Simulation summary

tetragonal Ge1 Sc2 Se2 Te2 (space group I-4m2), (001) in-plane biaxial strain of +0.8%; DFT (r2SCAN); computed minimum direct band gap: 0.655 eV
HfZrSnS6, sheet, +2.4% biaxial strain in its plane; hybrid DFT (HSE06); computed minimum direct band gap: 1.823 eV
cubic SbK3 (space group Fm-3m); DFT (r2SCAN); computed minimum direct band gap: 1.331 eV; vs experiment: band gap = 1.4 eV (cubic, p-type photocathode)
SrCaHf2O6 (space group P4/mmm); PBE+U; computed minimum direct band gap: 4.015 eV
monoclinic ordered Ga0.75Al0.25N (space group Cm), uniaxial strain ε = +3% along [001]; vdW-DF; computed minimum direct band gap: 2.481 eV; vs experiment: Ga0.75Al0.25N (alloy, P63mc): band gap = 3.95 eV (film, 106 nm, 300 K, spectroscopic ellipsometry)
monoclinic O7 Sc1 Si2 Y1 (space group C2), (001) in-plane biaxial strain of +2%; hybrid DFT (HSE06); computed minimum direct band gap: 6.449 eV
cubic LaScO3; r²SCAN+rVV10; computed minimum direct band gap: 3.241 eV; vs experiment: LaScO3 (Pnma): band gap = 6.0 eV (onset of optical conductivity)
orthorhombic Al1 B2 Ga1 N4 (space group Amm2), [001] axis strained by +2%, remaining dimensions unchanged; DFT-LDA; computed minimum direct band gap: 3.231 eV
monoclinic Mg1 O6 Zn5 (space group Cm), (001) in-plane biaxial strain of -2.25%; DFT (PBE); computed minimum direct band gap: 1.065 eV
thortveitite-type In2Ge2O7, P = 6 GPa; rSCAN; computed minimum direct band gap: 2.954 eV; vs experiment: In2Ge2O7 (C2/m) at ambient pressure: band gap = 4.43 eV
tetragonal C3 Ge1 (space group P-4m2); HSE06@PBE; computed minimum direct band gap: 2.377 eV
orthorhombic Ge1 N3 P1 (space group Amm2); DFT (PBE); computed minimum direct band gap: 1.068 eV
In3GaSe4 (space group P3m1); HSE06@PBE; computed minimum direct band gap: 0.870 eV
W2Mo2SSe7 (space group Pm), +4.5% biaxial strain in the (001) plane; PBE+D3(BJ); computed minimum direct band gap: 0.909 eV
rock-salt SrSe (space group Fm-3m), at 2 GPa; DFT (PBE); computed minimum direct band gap: 2.725 eV; vs experiment: SrSe (NaCl type, Fm-3m) at ambient pressure: smallest direct gap = 4.47 eV (single crystal, 2 K, direct gap at X point)
rhombohedral ordered In1.5Al0.5O3 (space group R3); DFT (PBE); computed minimum direct band gap: 1.700 eV
monoclinic B3 Ca4 O10 Sb1 (space group Cm); PBE+D4; computed minimum direct band gap: 3.680 eV
orthorhombic In1 Se1 (space group Pnnm); r²SCAN0; computed minimum direct band gap: 2.652 eV; vs experiment: In1 Se1 (rhombohedral, R3m): smallest direct gap = 1.35 eV
S4 Sn1 Zr1, two-dimensional crystal, both in-plane lattice constants changed by +0.5%; HSE06@PBE; computed minimum direct band gap: 1.858 eV
cubic Ba2 O6 Ti1 Zr1 (space group Fm-3m), initialized in the R3m phase; WC; computed minimum direct band gap: 2.294 eV
Ge1 Se1, two-dimensional crystal, cell parameters taken from GeS; HSEsol; computed minimum direct band gap: 0.937 eV
rhombohedral Bi1 Li7 O6 (space group R3), cell parameters taken from Li7TaO6; HSEsol; computed minimum direct band gap: 3.858 eV
tetragonal O2 Si1 (space group P42/mnm), cell parameters taken from GeO2; GW (G0W0 from PBE); computed minimum direct band gap: 4.292 eV
trigonal Mg1 O3 Sn2 (space group P3m1); AM05+U (remark: doubtful: the gap is so narrow that the bands may be crossed or inverted); computed minimum direct band gap: 0.748 eV